Task: estimate the GFN1-xTB (tight binding) result for a neutral O interstitial defect (Oᵢ) in CSi₃ [Pm] (24-atom cell).
Answer: D(E) averaged from about 0.4 eV below to about 0.4 eV above EF 0.171 states/eV per atom

Task: estimate the HSE06 hybrid DFT result for CaCl2-type CaBr2 [Pnnm].
Answer: computed bandgap energy 6.00 eV

Q: What does MACE-MPA-0+D3(BJ) (machine-learned potential) give for Ga₃P₂Sb (010) [Imm2] (18.2 Å film)?
A: The surface formation energy is 1.01 J m⁻².

Task: estimate the PBE+D3(BJ) result for P substituting for Se in 1T-HfSe2 [P-3m1] (1 in 18) (remark: doubtful).
Answer: ΔE_sub 1.72 eV

Q: What does GGA-PBEsol give for Ag₂Th (101̄1) [P6/mmm] (10.3 Å film)?
A: The surface formation energy is 1.24 J m⁻².

Task: estimate the DFT-LDA result for TaSiC₂ [P3m1] (remark: doubtful: it includes the strain energy of another functional's geometry).
Answer: formation energy 0.02 eV/atom

Q: What does PET-MAD-S 1.6 (machine-learned potential) give for Sc₂YN₃ [P3̄m1]?
A: The formation energy is -2.10 eV/atom.

Task: estimate the DFT-LDA result for tetragonal germanium oxide.
Answer: volume 9.2 A^3/atom
In the lab, it shows a volume of 9.26 Å³/atom (diffraction).

Task: estimate the GGA-PBE result for Si substituting for Al (SiAl) (next to 1 Ag, 6 Al, 4 Ni and 3 Ru) in Al₄AgNi₂Ru [R3̄m] (6.25% Si).
Answer: D(E) averaged from about 0.4 eV below to about 0.4 eV above EF 0.315 states/eV per atom

Q: What does GGA-PBEsol give for zincblende zinc(II) sulfide (110) [F4̄3m] (11.4 Å film)?
A: The IP is 6.03 eV.
As measured, it has an ionisation energy of 7.5 eV ((110) face, photoemission).

Q: What does PET-OMAD-S (machine-learned potential) give for ordered InTe₀.₁₂₅Se₀.₁₂₅S₀.₇₅ [Cm] (remark: doubtful: it relaxed to a cell whose proportions differ from the given one's by over 8%)?
A: The modulus of rigidity (Hill average) is 17.24 GPa, the modulus of elasticity (Hill average) is 43.22 GPa, the highest Gamma-point phonon wavenumber of the calculated cell is 300.1 cm-1, the ΔE_mix vs. Pm In₄SeS₃ and Pm In₄TeS₃ is 2.011 meV/atom, the Hill-averaged Poisson ratio is 0.254 and the longitudinal sound velocity vl (polycrystalline) is 3.069 km/s.

Q: What does DFT-LDA give for an ultrathin sheet of ordered Cd₀.₅Zn₀.₅Cl₂ [P2/m] (2 layers)?
A: The conduction band minimum below the vacuum level is 4.52 eV.

Task: estimate the DFT-LDA result for ordered Ge₀.₄Si₀.₆ (001) [C2/m] (16.0 Å film, hydrogen-capped).
Answer: conduction band minimum below the vacuum level 3.67 eV

Q: What does GGA-PBEsol give for the (100) surface of TiMn2Sn [Ama2] (6.6 Å film)?
A: The total magnetic moment per atom is 0.79 μB/atom.

Task: estimate the r2SCAN meta-GGA result for Nb₅TaN₆ [P6̄2m].
Answer: formation energy -1.34 eV/atom

Task: estimate the r2SCAN meta-GGA result for a neutral vacancy on the N sublattice (VN) in AlGaNP [Pmm2] (32-atom cell).
Answer: D(E) averaged from about 0.4 eV below to about 0.4 eV above EF 0.098 states/eV per atom

Q: What does GGA-PBEsol give for a neutral Ge-on-Ga antisite (GeGa) (site 1 of 2) in Ga₂MgGeN₄ [I4̄] (40-atom cell)?
A: The mean outward relaxation of the nearest neighbours around the defect is -0.057 angstrom and the max. displacement of host atoms is 0.057 angstrom.

Q: What does PET-OMAD-S (machine-learned potential) give for ordered Si₁.₅Ge₀.₅C [C222₁] (remark: without LO-TO splitting)?
A: The ω_max(Γ) is 731 cm-1.

Q: What does SevenNet-0 (machine-learned potential) give for ilmenite cobalt metatitanate (0001) (13.8 Å film)?
A: The surface formation energy is 0.61 J m⁻².

Task: estimate the MACE-MPA-0 (machine-learned potential) result for ordered Hf₀.₅Ti₀.₅O₂ (110) [C2/m] (3.6 Å film).
Answer: surface formation energy 0.48 J m⁻²

Task: estimate the PBE0@PBE result for an ultrathin sheet of In₆Te₃SeS₂ (remark: doubtful).
Answer: IP 6.35 eV

Q: What does GGA-PBEsol give for a sheet of ZrSn3Se8?
A: The formation energy is -0.54 eV/atom.

Task: estimate the GGA-PBEsol result for a neutral C interstitial defect (Cᵢ) in MnLu₂S₄ [Fd3̄m] (28-atom cell).
Answer: cell spin magnetic moment 17.99 μB and highest spin moment of any atom 4.221 μB

Q: What does GGA-PBEsol give for Cd substituting for Al (CdAl) in AlTa₃C₂ [P6₃/mmc] (16.7% Cd) (remark: doubtful)?
A: The D(E) averaged from about 0.4 eV below to about 0.4 eV above EF is 0.237 states/eV per atom.